Calculated properties

r²SCAN+U+rVV10 predicts that triclinic molybdenum pentachloride in P-1 has a V/N of 25 Å³ per atom. As measured, MoCl5 (C2/m) has a volume of 25.90 Å³/atom (diffraction). DFT-r2SCAN gives BaCa2LaCu in P4/mmm a V/N of 40 Å³ per atom. r²SCAN+rVV10 predicts that orthorhombic FrK4Cl5 in Immm has a V/N of 33 Å³ per atom. DFT-r2SCAN predicts that tetragonal La2FeCo3Si4 in P-4m2 has a V/N of 16 Å³ per atom. DFT-r2SCAN gives cubic NbFeNi4 in F-43m a V/N of 12 Å³ per atom. DFT-r2SCAN predicts that tetragonal Sc2Fe5AlB2 in P4/mbm has a V/N of 12 Å³ per atom. DFT-r2SCAN predicts that hexagonal TiCuZn in P-62m has a V/N of 14 Å³ per atom. r²SCAN+rVV10 gives monoclinic Cs2K3NaI6 in C2/m a V/N of 46 Å³ per atom. DFT-r2SCAN predicts that CaYP7O20 in C2/c has a V/N of 15 Å³ per atom. r²SCAN+rVV10 predicts that monoclinic Ca2AgSbSe4 in P2/m has a V/N of 25 Å³ per atom. DFT-r2SCAN gives orthorhombic Ca4Pd5P5 in Cmcm a V/N of 19 Å³ per atom. DFT-r2SCAN predicts that hexagonal CaAuGa in P-6m2 has a V/N of 22 Å³ per atom. Experimentally, CaAuGa (Pnma) has a volume of 21.31 Å³/atom (diffraction). DFT-r2SCAN predicts that Sc2NbAlB8 in P6/mmm has a V/N of 9 Å³ per atom. r²SCAN+rVV10 gives orthorhombic BaYAgSeS2 in Cmcm a V/N of 25 Å³ per atom. DFT-r2SCAN predicts that V2Cu3Ga8 in I-43d has a V/N of 15 Å³ per atom. DFT-r2SCAN gives HfSe in Pnma a V/N of 20 Å³ per atom. DFT-r2SCAN predicts that fcc potassium metal has a V/N of 77 Å³ per atom. As measured, K (Im-3m) has a volume of 71.77 Å³/atom (66 K, diffraction). DFT-r2SCAN gives Hf2CrPt9 in P4/mmm a V/N of 16 Å³ per atom. DFT-r2SCAN gives monoclinic La3O3(AsO4) in C2/m a V/N of 17 Å³ per atom. DFT-r2SCAN predicts that rhombohedral Ba6IrPt2 in R-3 has a V/N of 44 Å³ per atom. DFT-r2SCAN predicts that BaMgAgGa2 in Imm2 has a V/N of 24 Å³ per atom. DFT-r2SCAN gives Ba2Ga3Al4Si in P-4m2 a V/N of 22 Å³ per atom. DFT-r2SCAN gives monoclinic BaPtSi4 in C2/m a V/N of 20 Å³ per atom. DFT-r2SCAN gives tetragonal YTiRuSi2 in I-4m2 a V/N of 17 Å³ per atom.